Computed values

(110)-oriented tetragonal CdSn3Se4 surface (space group P4/mmm), 11.8 Å film by DFT (PBEsol) => surface energy 0.22 J/m²
Li2BaCaP2 (space group C2/m) by SevenNet-0 (machine-learned potential) => C44 19.06 GPa, polycrystalline Poisson's ratio ν (Hill average) 0.302, longitudinal sound speed in the polycrystalline material 4.989 km/s, vt (polycrystal) 2.656 km/s, ΘD (elastic) 313.2 K
(100)-oriented orthorhombic Fe5B2 surface (space group Cmmm), 4.3 Å film by r2SCAN meta-GGA => magnetic moment 1.96 μB per atom
rhombohedral Bi2SbTe (space group R-3m) by DFT (PBEsol) => incompressibility 55 GPa
(110)-oriented orthorhombic Cs2Ni3S4 surface (space group Fmmm), 5.0 Å film by HSE06 hybrid DFT => magnetic moment 0.22 μB per atom
hexagonal Mn7P4 (space group P-6m2), C_i^0 center, 33-atom cell, P-rich by HSE06 hybrid DFT (remark: doubtful: it includes the strain energy of another functional's geometry) => energy of formation 3.51 eV
monoclinic ordered In0.625Ga0.375P (space group Cm), Va_In^0 center (site 3 of 5), 32-atom cell, from the pure elements by HSE06 hybrid DFT (remark: doubtful: it includes the strain energy of another functional's geometry) => energy of formation 5.09 eV
Ti10Al3Sb3 (space group P-62m), neutral Ar interstitial, 32-atom cell, from the pure elements by PET-OMAD-S (machine-learned potential) => energy of formation 2.68 eV
B11 TiAg, Au_Ti center, 1 in 16 by PET-MAD-S 1.6 (machine-learned potential) => energy of substitution -0.10 eV
monoclinic ordered Ti2ZnAl1.5Ga1.5 (space group Cm) by DFT-LDA (remark: doubtful: it includes the strain energy of another functional's geometry) => E_form -0.46 eV atom⁻¹
(100)-oriented monoclinic Pt8PdCu2 surface (space group C2/m), 13.4 Å film by HISS => WF 5.23 eV
orthorhombic NiGe (space group Pnma) by MACE-MPA-0 (machine-learned potential) => cell volume per atom 13.7 Å3/atom [expt.: volume = 13.40 Å³/atom (diffraction)]